Computed values

1. Hf3V2In (Cmmm): HISS computed VBM–CBM gap 0.00 eV
2. Zr2Cu2GeSiSb2 (P-4m2): MN12-SX computed VBM–CBM gap 0.00 eV
3. SrBeSbH (P3m1): r²SCAN0 computed VBM–CBM gap 2.80 eV
4. CsAlSeS (Ama2): TPSSh computed VBM–CBM gap 4.04 eV
5. Cs2PbSe2O8 (R-3m), at the lattice parameters of Rb2PbSe2O8: DD-RSH-CAM computed VBM–CBM gap 7.01 eV
6. TiNbSiC (P6_3mc): HSE computed VBM–CBM gap 0.00 eV
7. BeZnI3Br (P1): HISS+SOC computed VBM–CBM gap 4.70 eV
8. Lu3Si2N3O4 (I-4m2): HISS+SOC computed VBM–CBM gap 3.74 eV
9. LiLuPdSn (F-43m), at the lattice parameters of LiLuNiSn: LDA computed VBM–CBM gap 0.66 eV
10. AcZn2PN4 (I-42m): SCAN0 computed VBM–CBM gap 3.65 eV
11. vacancy-ordered double perovskite Cs2ZrBr6: M08-HX computed VBM–CBM gap 6.38 eV; vs experiment: Cs2ZrBr6 (Fm-3m): optical gap = 3.76 eV (nanostructure, UV-visible absorption onset)
12. CuAlSe2 (P-4m2), on the lattice of CuAlS2: N12-SX computed VBM–CBM gap 2.32 eV; vs experiment: unstrained CuAlSe2 (I-42d): band gap = 2.67 eV (295 K)
13. Cu2HgIn2Se4S (Cm): HSE computed VBM–CBM gap 0.47 eV
14. Ag2HfZn3 (P4/mmm), on the lattice of Mg2HfZn3: HSE computed VBM–CBM gap 0.00 eV
15. RuNiCu (P3m1): HSE computed VBM–CBM gap 0.00 eV
16. InAl4As4Sb (R3m): r²SCANh computed VBM–CBM gap 1.55 eV
17. ZrMoN (Pmn2_1): HISS computed VBM–CBM gap 0.00 eV
18. Cu2CdSnSe3Te (Cm), under biaxial strain of -1% in the (010) plane: HSE computed VBM–CBM gap 0.72 eV
19. RbScO2 (P6_3/mmc): HSE computed VBM–CBM gap 5.04 eV
20. 2H delafossite InCuO2: GLLB-SC computed VBM–CBM gap 1.56 eV
21. Pb2Ge3 (Imma), on the lattice of Sn2Ge3: HSE computed VBM–CBM gap 0.00 eV
22. Ta3Nb2CN4 (P-6m2): HSE computed VBM–CBM gap 0.00 eV
23. orthorhombic Sb2Se3 (Pnma), -3% biaxial strain in the (100) plane, other dimensions held: RS-DDH computed VBM–CBM gap 1.00 eV; vs experiment: unstrained Sb2Se3 (Pnma): band gap = 1.2 eV (300 K)
24. monoclinic NO2 (P2_1/c), under 6 GPa: HSE06+D3 computed VBM–CBM gap 4.05 eV